crystal  space group  system  method  remark  result  experiment
elpasolite-type Cs2KAgF6  -  -  PET-MAD-S 1.6 (machine-learned potential)  -  volume per atom 19.7 Å³ per atom  volume = 19.31 Å³/atom (diffraction)
PtV2P2Br2  C2/m  -  DFT-PBE  -  lowest optical-branch frequency at the BZ center (negative for an imaginary mode) 82.58 cm⁻¹  -
WMo2ReSe8  Pmm2  (010)-plane biaxial strain: +1%  PBE+D3(BJ)  -  calculated Eg 0.00 eV  -
In10GaGe  C2  -  DFT (r2SCAN)  doubtful: it includes the strain energy of another functional's geometry  formation enthalpy 0.09 eV per atom  -
Mn3GaN  Pm-3m  (001)-plane biaxial strain: +0.8%  DFT-PBEsol  -  calculated Eg 0.00 eV  -
TiAg  P4/nmm  same cell size and shape as TiCu  optB88-vdW  -  electronic DOS in a window of about ±0.2 eV centered on the Fermi energy 0.470 states/eV per atom; average electron speed at the Fermi level 4.807 10⁵ m/s  -
FeCo2NiB2  Cm  -  LAK  doubtful  volume per atom 9.2 Å³ per atom  -
Sc2InAlN4  Pmmm  at a pressure of 15 GPa  DFT-PBEsol  without LO-TO splitting  top zone-centre optical mode 700 cm⁻¹  -
Cd2Ge  Fm-3m  -  DFT-PBEsol  -  B0 57 GPa  -
PtCu4Al2  R3m  uniaxial strain ε = +0.8% along [0001]  PET-OMAD-S (machine-learned potential)  -  ΔE vs. the undeformed cell 0.464 meV per atom; stress along the uniaxial loading direction (positive for tension) 1.401 GPa  -
LaPbAlNbO6  P42/mmc  -  MACE-MPA-0 (machine-learned potential)  -  volume per atom 12.5 Å³ per atom  -
Hf3Zr2S10  C2/m  uniaxial strain ε = +2% along [010]  DFT-PBE  -  calculated Eg 0.81 eV  -
W3Mo5N8  Cm  (001)-plane biaxial strain: +2%  DFT-PBE  -  unit-cell parameter a 10.15 Å; cell parameter along the b axis 5.862 Å; c-axis lattice parameter 5.627 Å; density 11.35 g/cm³; mean distance to the closest neighbouring atom 2.168 Å; min. W–1NN distance 2.139 Å  -
SnCd4STe4  R3m  -  rev-vdW-DF2  -  formation enthalpy -0.34 eV per atom  -
InSb-I  -  uniaxial strain ε = +2.4% along [111]  DFT (r2SCAN)  -  ΔE vs. the undeformed cell 4.295 meV per atom; stress along the uniaxial loading direction (positive for tension) 1.661 GPa  -
Pb5S2Se2Te  I-4m2  -  HSE03  -  calculated Eg 0.55 eV  -
Ti3AuC  Pm-3m  on the lattice of Ti3TlC  MACE-MPA-0 (machine-learned potential)  without LO-TO splitting  top zone-centre optical mode 365 cm⁻¹  -
FePtNi  P3m1  -  DFT-PBEsol  -  magnetic moment 1.26 μB/atom  -
GeZrO4  R-3m  same cell size and shape as HfZrO4  rSCAN  -  calculated Eg 1.49 eV  -
SnZrTe3  R3m  -  SevenNet-l3i5 (machine-learned potential)  -  volume per atom 37.5 Å³ per atom  -
InGaAl2O6  Cm  -  PBE0@PBE  -  calculated Eg 5.21 eV  -
Al2O3  C2/m  same cell size and shape as Ga2O3  DFT-PBE  -  lowest optical-branch frequency at the BZ center (negative for an imaginary mode) 135.9 cm⁻¹  -
Al2SeS  -  nanosheet  SevenNet-l3i5+D3(BJ) (machine-learned potential)  without LO-TO splitting  top zone-centre optical mode 543 cm⁻¹  -
GaAs  P63/mmc  at a pressure of 4 GPa  PBE+D3(BJ)  -  volume per atom 18.1 Å³ per atom  GaAs (F-43m) at ambient pressure: volume = 22.59 Å³/atom (diffraction)